Calculated properties

compound & symmetry & functional & volume [Å³ per atom] & observed \\
\hline
layered Li2MnO3 & C2/m & r2SCAN+U+rVV10 & 8 & volume 8.24 Å³/atom (diffraction) \\
hexagonal RuRh & P-6m2 & PBE & 14 & - \\
tetragonal LiSc2Sn2 & P4/mbm & PBE & 23 & - \\
AcRhO3 & Pnma & r²SCAN & 13 & - \\
hexagonal NbRuAs & P-62m & PBEsol & 15 & - \\
triclinic caesium hydrogen sulfate & P1 & r²SCAN & 16 & CsHSO4 (P21/c): volume 16.35 Å³/atom (diffraction) \\
tetragonal silver indium telluride & I4_1/amd & r²SCAN & 27 & AgInTe2 (I-42d): volume 33.02 Å³/atom (diffraction) \\
orthorhombic magnesium tin nitride & - & r²SCAN & 14 & - \\
orthorhombic MnWI5 & Ama2 & r2SCAN+U & 47 & - \\
monoclinic NaLiAl2Se4 & Pm & HSEsol & 25 & - \\
monoclinic BaGeF4 & C2/m & r2SCAN+rVV10 & 16 & - \\
rhombohedral Li4SrBi2 & R-3m & r2SCAN+rVV10 & 24 & - \\
ScCoNi4 & F-43m & r²SCAN & 12 & - \\
orthorhombic Na2YbCdSb2 & Pmc2_1 & r²SCAN & 28 & - \\
CsGa(CN2)2 & I4/mcm & r2SCAN+rVV10 & 18 & - \\
rhombohedral Y13Rh4Sb9Te4 & R3 & r²SCAN & 28 & - \\
rhombohedral Eu3Pd2 & R-3 & r²SCAN & 28 & volume 28.34 Å³/atom (diffraction) \\
LiTmIr2 & Fm-3m & PBE & 16 & - \\
tetragonal Ir3Si & P4/mbm & r²SCAN & 14 & - \\
cubic potassium hexachloromanganate(IV) & Fm-3m & r²SCAN & 25 & volume 24.92 Å³/atom (diffraction) \\
orthorhombic CsGaO2 & Cmce & r²SCAN & 19 & - \\
CsCa4Bi3 & P4/mmm & r2SCAN+rVV10 & 42 & - \\
tetragonal U3SbO4 & P4/mmm & r²SCAN & 17 & - \\
tetragonal RbNaIn2Te4 & P4/mcc & r²SCAN & 34 & - \\